DFT results

[rev-vdW-DF2] CrPt₃Se₈ (#12): V/N = 20.6 Å3/atom
[DFT-HSE06] ordered Rh₅Si₀.₅Ge₂.₅ (#6): V/N = 13.8 Å3/atom
[vdW-DF3-opt1] Hf₂Pd₂GaBi (#115): V/N = 20.5 Å3/atom
[DFT-r2SCAN] Ba3CaS4 (I4/mmm): V/N = 30.9 Å3/atom
[MACE-MPA-0 (machine-learned potential)] ordered BaCa₂Si₁.₅Ge₀.₅O₇ (#6): V/N = 16.3 Å3/atom
[PET-OMAD-S (machine-learned potential)] Au (Fm-3m), +1.5% biaxial strain in the (111) plane: V/N = 17.1 Å3/atom [experiment: unstrained Au (Fm-3m): volume 16.96 Å³/atom (diffraction)]
[DFT-PBEsol] Cu2PtNiAl4 (P4/mmm): V/N = 12.9 Å3/atom
[optB88-vdW] Y₃ScGeBiTe₂ (#6): V/N = 28.1 Å3/atom
[DFT-r2SCAN] Ca2Zn4AlSn3 (C222): V/N = 22.0 Å3/atom
[DFT-PBEsol] rutile SnO2 (P42/mnm), +1.5% biaxial strain in the (100) plane: V/N = 12.3 Å3/atom [experiment: unstrained SnO2 (P42/mnm): volume 11.92 Å³/atom (diffraction)]
[r2SCAN+rVV10] Ge2H12Al2N2 (P21/c): V/N = 12.2 Å3/atom
[DFT-PBEsol] ordered Mg₀.₅Cd₀.₂₅Hg₀.₂₅Te (#82), biaxial ε∥ = -3%, (001) plane: V/N = 33.1 Å3/atom